Computed values

DFT (r2SCAN) run on tetragonal MnFeSn4 (I422, no. 97) finished: largest local moment = 3.41 Bohr magnetons, net magnetization = 0.00 T, absolute value of the spin polarization at E_F = 0.00 %, E(lowest non-FM order) − E(FM) = -54 meV per magnetic atom
hybrid DFT (HSE06) run on TaVO4 (I41md) finished: largest local moment = 1.54 Bohr magnetons, net magnetization = 0.35 T, E(lowest non-FM order) − E(FM) = 3 meV per magnetic atom
r²SCAN+rVV10 run on monoclinic Ba2NdRuO6 (C2/m, no. 12) (remark: 4f moments left out) finished: largest local moment = 1.59 Bohr magnetons, net magnetization = 0.00 T, E(lowest non-FM order) − E(FM) = -42 meV per magnetic atom [measured: Ba2NdRuO6 (P21/c): ordered moment = 2.3 μB (powder, for Nd, 7 K, neutron diffraction)]
hybrid DFT (HSE06) run on monoclinic Ba8Mn8O21 (Pm, no. 6) finished: largest local moment = 3.17 Bohr magnetons, net magnetization = 0.00 T, E(lowest non-FM order) − E(FM) = -77 meV per magnetic atom
DFT (r2SCAN) run on monoclinic FeCo3B4 (Pm, no. 6) (remark: the magnetic order is undecided) finished: largest local moment = 1.67 Bohr magnetons, net magnetization = 0.20 T, absolute value of the spin polarization at E_F = 52 %, E(lowest non-FM order) − E(FM) = 1 meV per magnetic atom
DFT (r2SCAN) run on cubic VFe (Pm-3m, no. 221) finished: largest local moment = 2.46 Bohr magnetons, net magnetization = 0.37 T, absolute value of the spin polarization at E_F = 33 % [measured: ordered moment = 1.14 μB (CsCl type, ordered, for Fe, approximate, derived from sublattice moments of 80% ordered sample), saturation moment per atom = 0.41 μB (saturation magnetisation)]
DFT (r2SCAN) run on tetragonal Fe5Sn7 (I4mm, no. 107) finished: largest local moment = 2.64 Bohr magnetons, net magnetization = 0.00 T, absolute value of the spin polarization at E_F = 0.00 %, E(lowest non-FM order) − E(FM) = -10 meV per magnetic atom
r²SCAN+U run on AlVO3 (R3c) finished: largest local moment = 1.56 Bohr magnetons, net magnetization = 0.50 T, E(lowest non-FM order) − E(FM) = 8 meV per magnetic atom
DFT (r2SCAN) run on tetragonal EuIr2Al2 (P4/nmm, no. 129) (remark: the magnetic order is undecided) finished: largest local moment = 6.69 Bohr magnetons, net magnetization = 0.00 T, absolute value of the spin polarization at E_F = 0.00 %, E(lowest non-FM order) − E(FM) = -5 meV per magnetic atom
DFT (r2SCAN) run on cubic HfTaV4 (F-43m, no. 216) (remark: the magnetic order is undecided) finished: largest local moment = 0.30 Bohr magnetons, net magnetization = 0.24 T, absolute value of the spin polarization at E_F = 56 %, E(lowest non-FM order) − E(FM) = 1 meV per magnetic atom
hybrid DFT (HSE06) run on tetragonal GdV2O4 (I4_1/amd, no. 141) (remark: the magnetic order is undecided) finished: largest local moment = 6.84 Bohr magnetons, net magnetization = 1.01 T
r²SCAN+U run on monoclinic AgCuFeO4 (C2/m, no. 12) finished: largest local moment = 3.39 Bohr magnetons, net magnetization = 0.00 T, E(lowest non-FM order) − E(FM) = -98 meV per magnetic atom
r²SCAN+rVV10 run on monoclinic LiTb2RuO6 (P2_1/c, no. 14) (remark: 4f moments left out) finished: largest local moment = 1.55 Bohr magnetons, net magnetization = 0.00 T, E(lowest non-FM order) − E(FM) = -19 meV per magnetic atom
DFT (r2SCAN) run on hexagonal ZrFe6Sn6 (P6/mmm, no. 191) finished: largest local moment = 2.71 Bohr magnetons, net magnetization = 0.00 T, absolute value of the spin polarization at E_F = 0.00 %, E(lowest non-FM order) − E(FM) = -8 meV per magnetic atom
hybrid DFT (HSE06) run on orthorhombic Cu2Sc2O5 (Pna2_1, no. 33) (remark: the magnetic order is undecided) finished: largest local moment = 0.72 Bohr magnetons, net magnetization = 0.00 T, E(lowest non-FM order) − E(FM) = 0.0 meV per magnetic atom
r²SCAN+U run on popovite (Cu5O2(AsO4)2) finished: largest local moment = 0.71 Bohr magnetons, net magnetization = 0.00 T, E(lowest non-FM order) − E(FM) = -20 meV per magnetic atom
DFT (r2SCAN) run on monoclinic Fe3CoB4 (Pm, no. 6) finished: largest local moment = 2.13 Bohr magnetons, net magnetization = 0.00 T, absolute value of the spin polarization at E_F = 0.00 %, E(lowest non-FM order) − E(FM) = -44 meV per magnetic atom
r²SCAN+rVV10 run on monoclinic Fe(C4H8O2)Cl2·2H2O (P2_1/c, no. 14) finished: largest local moment = 3.42 Bohr magnetons, net magnetization = 0.00 T, E(lowest non-FM order) − E(FM) = -2 meV per magnetic atom
r²SCAN+U run on orthorhombic Cu3InO6 (Cmmm, no. 65) finished: largest local moment = 0.94 Bohr magnetons, net magnetization = 0.00 T, E(lowest non-FM order) − E(FM) = -26 meV per magnetic atom
DFT (r2SCAN) run on MnGaSi (P4/nmm) finished: largest local moment = 2.39 Bohr magnetons, net magnetization = 0.62 T, absolute value of the spin polarization at E_F = 35 %, E(lowest non-FM order) − E(FM) = 35 meV per magnetic atom
DFT (r2SCAN) run on orthorhombic Nb2Mn9Ge8 (Pnma, no. 62) (remark: the magnetic order is undecided) finished: largest local moment = 3.58 Bohr magnetons, net magnetization = 0.00 T, absolute value of the spin polarization at E_F = 0.00 %, E(lowest non-FM order) − E(FM) = -3.7 meV per magnetic atom
DFT (r2SCAN) run on tetragonal PrMn2Si2 (I4/mmm, no. 139) (remark: 4f moments left out) finished: largest local moment = 3.46 Bohr magnetons, net magnetization = 0.00 T, absolute value of the spin polarization at E_F = 0.00 %, E(lowest non-FM order) − E(FM) = -89 meV per magnetic atom
DFT (r2SCAN) run on PrMnO4 (I41/amd) (remark: 4f moments left out) finished: largest local moment = 1.43 Bohr magnetons, net magnetization = 0.00 T, E(lowest non-FM order) − E(FM) = -8 meV per magnetic atom
r²SCAN+U run on cubic Cu2CoO4 (Fd-3m, no. 227) finished: largest local moment = 2.28 Bohr magnetons, net magnetization = 0.17 T, absolute value of the spin polarization at E_F = 12 %, E(lowest non-FM order) − E(FM) = -107 meV per magnetic atom